DFT results

Compound & Symmetry & Case & lab value & Functional & Remark & Result \\
\hline
H3 Ir1 Th1 & P2$_1$/m & - & - & r²SCAN & - & computed band gap 0.0 eV \\
cubic perovskite LaTiO$_3$ & - & - & LaTiO3 (perovskite): band gap = 0.2 eV (Mott insulator) & r²SCAN & - & computed band gap 0.0 eV \\
BaY2Se4 & Pnma & - & - & DD-RSH-CAM with spin-orbit coupling & - & computed excess of the smallest direct bandgap over the fundamental bandgap at the DD-RSH-CAM level 0.00 eV \\
Sn5S6 & C2/m & (001) surface & - & r2SCAN+rVV10 & - & workfunction 4.4 eV \\
Ca1 Co2 Si2 & I4/mmm & - & - & r²SCAN & - & formation energy from the elements -0.5 eV per atom \\
O6 Sn5 & P2$_1$/c & - & - & HSE06 & - & computed E$_g$ (direct) 2.28 eV; bandgap calculated with spin–orbit coupling (SOC) 2.16 eV \\
Br6 K4 Mg1 & R-3c & - & - & r²SCAN & - & computed band gap 4.8 eV \\
Cr2 Cu1 Ni1 O8 & P-1 & - & - & r2SCAN+U+rVV10 & - & incompressibility 73 GPa \\
Gd1 Na1 O2 & R-3m & - & - & r²SCAN & - & equilibrium crystal shape (ECS) elongation 1; flatness of the minimum-surface-energy crystal shape 1.191; Wulff area ratio A$_{hkl}$/A$_{total}$ for the dominant form 85 %; mean surface energy of the equilibrium morphology 0.77 J m⁻²; E$_{form}$ (5 nm NP) -2.832 eV per atom; sphericity of the Wulff shape 0.83 \\
(1 0 0) In3 Ir1 Ni5 Sn3 surface & Pmm2 & - & - & the study of adsorption in BEEF-vdW (on RPBE's structures) & - & BEEF-vdW ensemble uncertainty in the H adsorption energy 0.10 eV; BEEF-vdW ensemble uncertainty in the S adsorption energy 0.21 eV; spread of the difference between the H* and S* binding energies across the BEEF-vdW ensemble 0.14 eV \\
Ta11OsSi24 & C2 & - & - & r²SCAN & - & net magnetic moment μ 0.0 Bohr magnetons per atom \\
Ag1 P1 S1 & Pnma & - & - & r²SCAN & - & density ρ 4.55 g/cm3; signed distance to the hull of all other phases (positive above) 35 meV per atom; cohesion energy 3.23 eV per atom \\
ordered Ga$_{0.875}$Al$_{0.125}$MoO$_4$ & Fmm2 & - & - & r2SCAN+U & - & net magnetic moment μ 0.0 Bohr magnetons per atom \\
(1 1 2) C1 Dy1 Fe2 Si1 surface & Cmcm & - & - & RPBE & - & RPBE adsorption energy of H -0.88 eV \\
Ga1 In1 O4 Zn1 & Cm & - & Ga1 In1 O4 Zn1 (R-3m): band gap = 3.27 eV (powder, optical gap); Ga1 In1 O4 Zn1 (phase not stated): band gap = 3.4 eV & HSE06 & - & computed E$_g$ (direct) 3.29 eV; bandgap calculated with spin–orbit coupling (SOC) 2.99 eV \\
(0 0 1) ordered Mg$_{0.25}$Hg$_{0.5}$Cd$_{0.25}$Te surface & I-42m & - & - & r2SCAN+rVV10 & - & VBM depth below vacuum 5.6 eV \\
Sr2AsBr & R-3m & - & - & r2SCANh & - & net magnetic moment μ 0.0 Bohr magnetons per atom \\
ordered Mg$_{0.5}$Cd$_{0.4375}$Zn$_{0.0625}$O & P-1 & - & - & r2SCANh & - & bandgap calculated with spin–orbit coupling (SOC) 3.02 eV; density ρ 6.20 g/cm3; signed distance to the hull of all other phases (positive above) 70 meV per atom \\
(1 0 2) O11 V6 surface & P-1 & - & - & r2SCAN+rVV10 & - & workfunction 4.9 eV \\
Co5 Fe1 Ga6 & Immm & - & - & r²SCAN & - & highest magnetic moment on any atom 1.65 Bohr magnetons; J$_s$ 0.00 T; unsigned degree of spin polarisation at E$_F$ 0.00 % \\
(1 1 -1) Bi1 O4 Te1 surface & Cc & - & - & r²SCAN & may be polar & γ$_{surf}$ 0.8 J m⁻² \\
Ba1 Ga3 Sn1 & I4mm & - & - & r²SCAN & - & net magnetic moment μ 0.0 Bohr magnetons per atom \\
Cu3 Li4 Ni3 O16 Te2 & Cm & - & - & r²SCAN & - & formation energy from the elements -1.3 eV per atom \\
Co1 Ge1 Ni1 & P6$_3$/mmc & - & - & r²SCAN & - & atomic volume 12 Å³ per atom \\